First-principles data

Q: What does HSEsol give for antiperovskite Sr<sub>3</sub>SnO (space group Pm-3m) (biaxially strained by +2.4% in the (001) plane)?
A: The volume per atom is 27.3 Å³/atom.

Q: What does PBEsol give for monoclinic Ag<sub>3</sub>Si (space group C2/m)?
A: The volume per atom is 16.2 Å³/atom.

Q: What does PET-MAD-S 1.6 (machine-learned potential) give for tetragonal NbRuRhAl (space group P4mm)?
A: The volume per atom is 14.8 Å³/atom.

Q: What does optPBE-vdW give for orthorhombic MoAl<sub>2</sub> (space group Pmmn)?
A: The volume per atom is 15.7 Å³/atom.

Task: estimate the rVV10 result for monoclinic Pt<sub>3</sub>S<sub>4</sub>Se<sub>2</sub> (space group C2/m).
Answer: volume per atom 20.2 Å³/atom

Task: estimate the r²SCAN result for CaF2 (space group Fm-3m) (-2% uniaxial strain along [110]).
Answer: volume per atom 13.3 Å³/atom
Measurements on unstrained CaF2 (Fm-3m) find a volume of 13.59 Å³/atom (diffraction).

Task: estimate the r²SCAN result for LaYCuZn (space group F-43m).
Answer: volume per atom 23.7 Å³/atom

Q: What does r²SCAN give for monoclinic Be<sub>2</sub>Sn<sub>2</sub>P<sub>3</sub>As (space group C2) (biaxially strained by -2.4% in the (001) plane)?
A: The volume per atom is 19.8 Å³/atom.

Task: estimate the r²SCAN result for LiYS2 (space group I41/amd) (+1.6% biaxial strain in the (001) plane).
Answer: volume per atom 21.0 Å³/atom

Q: What does r2SCAN50 give for rhombohedral NiGeO<sub>3</sub> (space group R3c) (remark: not the ground state)?
A: The volume per atom is 9.0 Å³/atom.

Q: What does SevenNet-0 (machine-learned potential) give for monoclinic Ag<sub>4</sub>HClBr<sub>2</sub> (space group P2/m)?
A: The volume per atom is 20.8 Å³/atom.

Q: What does r²SCAN give for monoclinic Si<sub>4</sub>GeSn<sub>3</sub> (space group P2) ([001] axis strained uniaxially by +2.4%)?
A: The volume per atom is 25.8 Å³/atom.

Task: estimate the PET-MAD-S 1.6 (machine-learned potential) result for triclinic Na<sub>2</sub>AsPS<sub>4</sub> (space group P1) ([001] axis strained uniaxially by +2%).
Answer: volume per atom 23.6 Å³/atom

Task: estimate the PET-MAD-S 1.6 (machine-learned potential) result for hexagonal LiO (space group P63/mmc) (+1.6% biaxial strain in the (10-10) plane).
Answer: volume per atom 8.1 Å³/atom
Experimentally, unstrained LiO (P63/mmc) has a volume of 8.47 Å³/atom (diffraction).

Q: What does r²SCAN give for Ba2ZnO3 (space group Pnma)?
A: The volume per atom is 17.1 Å³/atom.
Experimentally, Ba2ZnO3 (C2/c) has a volume of 17.36 Å³/atom (diffraction).

Task: estimate the PET-OMAD-S+D3(BJ) (machine-learned potential) result for corundum-type indium oxide (space group R-3c).
Answer: volume per atom 12.6 Å³/atom
In experiments on it, the volume is 12.61 Å³/atom (diffraction).

Q: What does AM05 give for SrMgPdZn (space group R3m)?
A: The volume per atom is 24.0 Å³/atom.

Q: What does HISS give for Hf2CuPdAl2 (space group C2/m)?
A: The volume per atom is 16.4 Å³/atom.

Q: What does GFN1-xTB (tight binding) give for aluminum arsenide ([110] axis strained uniaxially by +3%)?
A: The volume per atom is 21.9 Å³/atom.
Measurements on unstrained AlAs (F-43m) find a volume of 22.67 Å³/atom (diffraction).

Q: What does SevenNet-l3i5 (machine-learned potential) give for tetragonal Mg<sub>3</sub>ZnSe<sub>4</sub> (space group P4/mmm)?
A: The volume per atom is 20.6 Å³/atom.

Q: What does SevenNet-l3i5 (machine-learned potential) give for tetragonal LiKSO<sub>4</sub> (space group I-4)?
A: The volume per atom is 16.5 Å³/atom.
In the lab, LiKSO4 (P63) shows a volume of 14.12 Å³/atom (diffraction).

Task: estimate the PBEsol result for rhombohedral CdZn<sub>2</sub>S<sub>3</sub> (space group R3m).
Answer: volume per atom 20.9 Å³/atom

Q: What does PET-OMAD-S (machine-learned potential) give for triclinic AuInTe<sub>2</sub> (space group P1) (biaxially strained by -0.8% in the (001) plane)?
A: The volume per atom is 29.4 Å³/atom.

Task: estimate the PET-OMAD-S+D3(BJ) (machine-learned potential) result for orthorhombic Bi<sub>4</sub>Te<sub>3</sub>S<sub>3</sub> (space group Pmn2<sub>1</sub>).
Answer: volume per atom 27.8 Å³/atom